Calculations on a neutral Br vacancy (V_Br) in Sn2KAsBr2 (space group P-6m2) (24-atom cell, from the pure elements) with r2SCAN (remark: doubtful: it includes the strain energy of another functional's geometry) yield a defect formation enthalpy ΔHf of 2.30 eV.
Calculations on the (11-20) surface of TiTaCN (space group R3m) (6.1 Å film) with r2SCAN (remark: doubtful: it includes the strain energy of another functional's geometry) yield a surface energy γ of 3.18 J m-2.
With PBE+D3(BJ), we obtain for MoNbS4 (space group Cm) a lattice parameter a of 11.82 Å, a cell length b of 3.231 Å, a c-axis length of 5.606 Å, a mass density of 4.980 g/cc, an average nearest-neighbor distance ⟨dNN⟩ of 2.416 Å and a β angle of the conventional unit cell of 99.18 deg.
Calculations on the (010) surface of InGa3N4 (space group Cm) (8.2 Å film) with HSE06@PBE yield a CBM depth below vacuum of 4.13 eV.
Calculations on a free-standing 2D crystal of carbon (C) (space group R-3m) (3 layers) with LDA yield a cleaving energy of 0.09 J m-2.
With PBEsol, we obtain for N substituting for O in corundum-type In2O3 (space group R-3c) (8.33% N) a cell spin magnetic moment of 0.998 μB and a highest spin magnetic moment among all atomic sites of 0.501 μB.
Calculations on LuGa3 (space group Pm-3m) with r2SCAN yield a calculated band gap of 0.00 eV. When it is measured, the band gap is 0 eV (a metal, no gap).
With PBEsol, we obtain for a neutral Cu vacancy (V_Cu) in ordered CuGa0.5Al0.5O2 (space group P-3m1) (32-atom cell, from the pure elements) a defect formation enthalpy ΔHf of 1.25 eV.
With PBEsol, we obtain for a (001)-cut slab of cesium chloride (CsCl) (about 14 Å thick, with Ag for the outermost Cs) a CBM depth below vacuum of 4.90 eV.
With optB88-vdW, we obtain for the (010) surface of Ga2AlAs3 (space group Imm2) (18.3 Å film) an E_vac − E_VBM of 5.19 eV.
With LDA, we obtain for Al2CuNi (1 1 0) (space group P4/mmm) (4.1 Å film) a work function φ of 4.84 eV.
Calculations on the (100) surface of GeSiN2O (space group P21) (19.2 Å film) with PBEsol yield a CBM depth below vacuum of 3.86 eV.
With PBEsol, we obtain for a neutral Si-on-N antisite (next to 2 Ge and 1 Si) in Ge3Si3N8 (space group P-6) (28-atom cell, from the pure elements) a defect formation enthalpy ΔHf of 5.69 eV.
With RPBE, we obtain for monoclinic GaInO3 (0 0 1) (11.8 Å film) an E_vac − E_VBM of 6.33 eV.
Calculations on GaBNP (11-20) (space group R3m) (8.0 Å film) with PBE+D4 yield a calculated minimum direct energy gap of 0.859 eV.
With PBE, we obtain for CuCaP (11-20) (space group P63/mmc) (8.1 Å film) a surface energy γ of 1.03 J m-2.
With PBEsol, we obtain for monoclinic GaAlO3 (1 0 0) (5.9 Å film) a calculated band gap of 3.19 eV. When GaAlO3 (alloy, R-3c) is measured, the band gap is 6.45 eV (film, XPS energy-loss onset).
Calculations on a sheet of GeGaSbTe4 (space group R3m) (2 layers) with LDA (remark: doubtful) yield a work function φ of 5.12 eV.
Calculations on cubic boron nitride (1 1 0) (5.1 Å film) with LDA yield a CBM depth below vacuum of 4.33 eV. Experiment gives BN (cubic, F-43m) an electron affinity of -0.3 eV.
With r2SCAN, we obtain for a neutral Ru vacancy (V_Ru) in Ru3YB2 (space group P6/mmm) (36-atom cell, from the pure elements) (remark: doubtful: it includes the strain energy of another functional's geometry) a defect formation enthalpy ΔHf of 2.38 eV.
Calculations on the (111) surface of Co (space group Fm-3m) (8.0 Å film) with PBEsol yield a work function φ of 5.16 eV. In experiments on Co (fcc, Fm-3m), the work function is 5 eV.
Calculations on a neutral Se vacancy (next to 2 Mo and 1 W) in WMo3Se3Te5 (space group Pm) (24-atom cell) with PBE yield a density of states within about 0.4 eV of the Fermi energy of 0.370 states/eV per atom.
With PBE+D3, we obtain for the (10-10) face of magnesium telluride (MgTe) (space group P63mc) (3.9 Å film) a CBM depth below vacuum of 2.93 eV.
With PBEsol, we obtain for Fe6ZrGe6 (space group P6/mmm) a V/N of 13.1 Å³/atom. When it is measured, the volume is 13.59 Å³/atom (diffraction).
Calculations on a neutral C-on-Cl antisite (C_Cl) (site 1 of 2) in a sheet of Sc4COCl4 (20-atom cell, from the pure elements) with PW91 (remark: doubtful: it includes the strain energy of another functional's geometry) yield a defect formation enthalpy ΔHf of 5.17 eV.
Calculations on the (111) surface of diamond-cubic Ge (space group Fd-3m) (6.7 Å film, hydrogen-capped) with r2SCAN (remark: doubtful: it includes the strain energy of another functional's geometry) yield a surface energy referenced to the bulk and molecular H2 of 0.276 J m-2.
With PBE, we obtain for the (010) surface of W2MoGe2Si4 (space group Imm2) (19.6 Å film) a surface energy γ of 2.16 J m-2.
With r2SCAN, we obtain for CdSO4 (space group Cmcm) a mass density of 4.729 g/cc, an average nearest-neighbor distance ⟨dNN⟩ of 1.606 Å, a lattice parameter a of 6.788 Å, a cell length b of 6.314 Å, a c-axis length of 6.831 Å and an average bond length from Cd to its 6 closest atoms of 2.388 Å. As measured, CdSO4 (rhombic, Pmn21) has a density of 4.69 g/cm³.
With PBEsol, we obtain for LuLaB12 (space group Fm-3m) a heat of formation of -0.41 eV atom⁻¹.
With AM05, we obtain for VHfTa2Ti4Si8 (space group Cmmm) a density of states within about 0.4 eV of the Fermi energy of 0.586 states/eV per atom and a formation energy referenced to the Pmmm phases of Ti2TaVSi4 and Ti2TaHfSi4 of 7.910 meV per atom.
Calculations on ordered Sn0.5Si0.5O2 (1 1 0) (space group C2221) (15.4 Å film) with HSE06 yield a calculated minimum direct energy gap of 4.626 eV.
With PET-OMat-S (machine-learned potential), we obtain for TaTi3Si4 (space group Pmmm) a V/N of 15.0 Å³/atom.